1. Ba5N2SeS in Cm, same cell size and shape as Sr5N2SeS: HSE computed minimum vertical band gap 1.678 eV, hole conductivity effective mass (directional harmonic mean) 1.164 m_0
2. WCu7 in Fm-3m: r²SCAN bulk elastic modulus 177 GPa
3. RbAsBr4 in C2: GGA-PBEsol E_form -1.00 eV per atom
4. Chevrel-phase Mo3Te4: r²SCAN length of lattice vector a 10.38 Å, unit-cell parameter c 11.90 Å, density 7.160 g/cm^3, average nearest-neighbor distance ⟨dNN⟩ 2.714 Å, minimum first-shell distance around Te 2.741 Å, longest Te–X distance (X = first-shell neighbor) 2.894 Å; vs experimental value: a = 10.179, c = 11.674 Å (293 K, diffraction)
5. Ti2PdNi3Al2 in P3m1, uniaxially strained by -1% along [1-100]: r²SCAN average transverse strain 0.309 %
6. NbCr2Se5S in Cm, +0.5% uniaxial strain along [010]: rev-vdW-DF2 length of lattice vector a 13.18 Å, lattice parameter b 3.488 Å, unit-cell parameter c 8.234 Å, density 5.721 g/cm^3, average nearest-neighbor distance ⟨dNN⟩ 2.446 Å, minimum first-shell distance around Se 2.465 Å
7. Mg4Ti4FeRu3Ni4 in P-43m: PET-OMat-S (machine-learned potential) average volume per atom 13.9 Å³/atom
8. Ti3MoCu3 in R3m, at 4.5 GPa: GGA-PBEsol electronic density of states near the Fermi level (within about 0.2 eV) 0.977 states/eV per atom
9. LuCdSn2 in P4/nmm: r²SCAN E_form -0.38 eV per atom
10. InBPSb in P3m1, [1-100] axis strained by -3.6%, remaining dimensions unchanged: HSE computed minimum vertical band gap 1.196 eV
11. Ca2BiTaO6 in C2/m: MACE-MPA-0 (machine-learned potential) bulk elastic modulus 133 GPa
12. Hf2Sn2S5Se3 in P3m1: HSE06+D3 average volume per atom 24.2 Å³/atom
13. MgCrIn4Se8 in R3m: GGA-PBEsol electronic density of states near the Fermi level (within about 0.4 eV) 0.221 states/eV per atom, spin polarization near the Fermi level 9.91 %, largest local spin magnetic moment μ_spin 3.154 μ_B
14. AsRhF6 in R-3: HSE density 4.307 g/cm^3, average nearest-neighbor distance ⟨dNN⟩ 1.987 Å, length of lattice vector a 5.299 Å, unit-cell parameter c 13.88 Å, average of the 6 shortest interatomic distances from the As site 2.027 Å
15. Ni2Cu in P-3m1, biaxially strained by +1.5% in the (0001) plane: LDA mean in-plane stress (negative in compression) 6.386 GPa
16. Ba2In7Sn in P-4m2, uniaxially strained by -1.5% along [110]: GGA-PBEsol computed E_gap 0.00 eV
17. C3H6N2S in P21/c, under 1 GPa: HSE06+D3(BJ) (remark: doubtful: the cells may differ in a second way, such as a distortion that only some of them made, so their differences needn't come from the stated change) lowest optical-branch frequency at the BZ center (negative for an imaginary mode) -45.07 cm⁻¹
18. Cs4RhO4 in C2/m: r²SCAN E_form -1.31 eV per atom
19. CoPt3 in I4/mmm: r²SCAN elastic constant C12 207.4 GPa, elastic constant C13 194.8 GPa, elastic constant C33 340.7 GPa, elastic constant C44 114.8 GPa, largest local spin magnetic moment μ_spin 2.208 μ_B, orbital part of the moment on the most strongly magnetic element 0.046 μ_B; vs experimental value: CoPt3 (Cu3Au type, Pm-3m): ordered moment 1.64 μB (for Co, atomically ordered)
20. HfTi2V2N5 in R3m: GGA-PBEsol E_form -1.58 eV per atom
21. In4AsPSb2 in I-4: HSE12s computed E_gap 0.54 eV
22. Al2O3 (alumina) in Pbcn: r²SCAN hole conductivity effective mass (directional harmonic mean) 1.107 m_0
23. CsTlLi2Br4 in I-42m: PET-OMat-S (machine-learned potential) (remark: without LO-TO splitting) ω_max(Γ) 237 cm⁻¹
24. Ba2MgSeO6 in Fm-3m, biaxially strained by +2.4% in the (001) plane: LDA strain energy 8.798 meV per atom, mean in-plane stress (negative in compression) 4.763 GPa
25. BaNiPb2 in Cmcm: GGA-PBEsol average volume per atom 27.3 Å³/atom
26. Ir4PdNi in Amm2: r²SCAN density 18.61 g/cm^3, average nearest-neighbor distance ⟨dNN⟩ 2.653 Å, length of lattice vector a 4.402 Å, lattice parameter b 2.717 Å, unit-cell parameter c 13.94 Å, average of the 12 shortest interatomic distances from the Ir site 2.702 Å
27. PtNi3Ge2 in P3m1: PET-OMat-S (machine-learned potential) average volume per atom 13.1 Å³/atom
28. Al7PAs6 in R3m: GFN1-xTB (tight binding) average volume per atom 21.6 Å³/atom
29. Sb2S3 (antimony trisulfide), 2D sheet: HSE06@PBE E_vac − E_VBM 5.96 eV
30. NaInAs in C2/m: GGA-PBEsol electronic density of states near the Fermi level (within about 0.2 eV) 0.107 states/eV per atom
31. NbRh3B in Pm-3m: PBEsol+DMFT highest long-lived on-site d-electron moment in the paramagnetic (PM) phase 0.479 μ_B, max. instantaneous d moment 1.775 μ_B, quasiparticle mass renormalization 1.265
32. Hg2Mg5S4Se3 in R3m, biaxially strained by +1.5% in the (11-20) plane: HSE computed E_gap 1.12 eV